According to DFT (PBEsol), Al₂CoO₈S in Cmmm (+0.8% biaxial strain in the (001) plane) has a net magnetization of 0.08 Bohr magnetons per atom. According to r2SCAN+rVV10, C₅MoSi₃Ta in P3m1 has a calculated energy band gap of 0.00 eV. At the HSE06@PBE level, AsS₃Tl₃ in R3m (+1.6% biaxial strain in the (0001) plane) shows a calculated lowest direct band-gap energy E_dir of 1.305 eV. According to DFT (r2SCAN), GdLa₆Se₈ in Fm3̄m (-2.4% biaxial strain in the (001) plane) has a net magnetization of 0.48 Bohr magnetons per atom. According to DFT (r2SCAN), CuF₈Mg₂Sr in Cmmm has an average volume per atom of 13.0 Å^3/atom. According to hybrid DFT (HSE06), As₂In₆NPSb₂ in Cm (+2.4% biaxial strain in the (001) plane) has an average volume per atom of 28.0 Å^3/atom. According to hybrid DFT (HSE06), MgNi₈ in I4/mmm has an E_form of -0.10 eV/atom. At the DFT (r2SCAN) level, TaRu8 in I4/mmm (+1% uniaxial strain along [001]) shows an average volume per atom of 14.1 Å^3/atom. According to DFT (PBEsol), Al₅MnNi₂ in I4/mmm has an average volume per atom of 13.0 Å^3/atom. According to DFT (PBEsol), Pt₅SbSc in P4/mmm (+3.6% uniaxial strain along [100], other dimensions held) has a DOS near E_F (about ±0.2 eV) of 0.175 states/eV per atom, a strain energy per atom of 17.92 meV/atom and a σ (uniaxial, tension positive) of 9.045 GPa. According to AM05, Pb3In2Zn2P4 in P-3m1 has a DOS near E_F (about ±0.4 eV) of 0.288 states/eV per atom. Experimentally, unstrained LaNiO3 (R-3c) has a volume of 11.25 Å³/atom (diffraction). According to SevenNet-0 (machine-learned potential), perovskite LaNiO₃ in R3̄c (+3% biaxial strain in the (0001) plane) has an average volume per atom of 12.1 Å^3/atom. At the PET-OMAD-S (machine-learned potential) level, BaLuO₈P₂ in P3̄m1 (-1% biaxial strain in the (0001) plane) shows a strain energy per atom of 1.221 meV/atom and an average in-plane stress (σ_xx + σ_yy)/2 (tensile > 0) of -1.282 GPa. At the DFT (r2SCAN) level, Ag₃Fr₄NaS₄ in C2/m (at 4 GPa) shows an electron band mass of 0.40 mₑ. According to MACE-MPA-0 (machine-learned potential), S₂Sn in Fd3̄m (+1.2% shear strain between [001] and [110]) has a strain energy per atom of 0.364 meV/atom and a shear stress τ of 0.406 GPa. According to r2SCAN+rVV10, Au₃Mo in R3̄m (remark: doubtful) has a DOS near E_F (about ±0.2 eV) of 0.635 states/eV per atom. At the HSE06+D3(BJ) level, C16H22Br6F2Sb2Sn in P-1 shows an E_form of -0.24 eV/atom. According to DFT (LDA), As₃B₄InP₂ in Imm2 (remark: doubtful: it includes the strain energy of another functional's geometry) has an E_form of 0.00 eV/atom. According to PET-OMAD-S (machine-learned potential), B1 CTi (-0.5% uniaxial strain along [110]) has a strain energy per atom of 0.305 meV/atom and a σ (uniaxial, tension positive) of -1.906 GPa. At the SOGGA level, CoCrIrSn in F4̄3m shows a DOS near E_F (about ±0.2 eV) of 0.717 states/eV per atom, a Fermi-surface average of v_F of 1.885 10⁵ m/s, a spin polarization P close to the Fermi level of 96.28 % and a highest spin magnetic moment among all atomic sites of 2.552 μB. According to DFT (r2SCAN), Mn6Fe3Co2Ni in Cc has an E_form of 0.47 eV/atom. Experiment gives FeTe (P63/mmc) a volume of 17.67 Å³/atom (diffraction). At the DFT (PBEsol) level, FeTe in P6₃/mmc shows an average volume per atom of 17.3 Å^3/atom. According to TPSSh, ordered Ba₀.₅Sr₀.₅Al₂S₄ in C222 (+2% biaxial strain in the (100) plane) has a calculated energy band gap of 4.85 eV. According to DFT (LDA), Co₅Si₃ in Cmmm has a calculated energy band gap of 0.00 eV.